Simulation summary

At the PET-OMat-S (machine-learned potential) level, InGa<sub>4</sub>Al<sub>3</sub>Sb<sub>4</sub>As<sub>4</sub> (Pm) shows a bulk modulus of 51 GPa.
According to GFN1-xTB (tight binding), SnGeSi<sub>14</sub> (Amm2) has a bulk modulus of 82 GPa.
At the PBE+D3(BJ) level, InGaSe<sub>2</sub> (R3m) shows a bulk modulus of 29 GPa.
According to SevenNet-0 (machine-learned potential), GaAl<sub>4</sub>P<sub>5</sub> (I-4) has a bulk modulus of 82 GPa.
According to rev-vdW-DF2, TaSnS2Se2 (P3m1) has a bulk modulus of 39 GPa.
At the PET-OMAD-S (machine-learned potential) level, Mg<sub>3</sub>Cd<sub>5</sub>Hg<sub>2</sub>S<sub>2</sub>Se<sub>8</sub> (Pm) shows a bulk modulus of 51 GPa.
At the DFT-PBE level, Sc<sub>2</sub>AlRu<sub>3</sub> (P-3m1) shows a bulk modulus of 159 GPa.
According to PET-MAD-S 1.6 (machine-learned potential), Cd<sub>8</sub>Zn<sub>4</sub>Se<sub>5</sub>S<sub>3</sub>Te<sub>4</sub> (P1) has a bulk modulus of 49 GPa.
According to MACE-MPA-0 (machine-learned potential), SrCa<sub>3</sub>Mg<sub>8</sub> (P3m1) has a bulk modulus of 29 GPa.
At the DFT-r2SCAN level, Rb3TaO8 (I-42m) shows a bulk modulus of 34 GPa.
At the PET-OMAD-S (machine-learned potential) level, Ta<sub>3</sub>Ge<sub>4</sub>Si<sub>2</sub> (C222) shows a bulk modulus of 167 GPa.
At the PET-MAD-S 1.6+D3(BJ) (machine-learned potential) level, CsRb4Ca2As3 (I4/mmm) shows a bulk modulus of 23 GPa.
According to DFT-r2SCAN, α-magnesium hydride has a bulk modulus of 54 GPa. When it is measured, the bulk modulus is 43 GPa (give or take 2, at room temperature).
At the PET-MAD-S 1.6 (machine-learned potential) level, GaAlNP (P3m1) shows a bulk modulus of 110 GPa.
According to DFT-r2SCAN, cubic lithium zinc antimonide has a bulk modulus of 47 GPa.
At the GFN1-xTB (tight binding) level, GeSi3 (Cm) shows a bulk modulus of 81 GPa.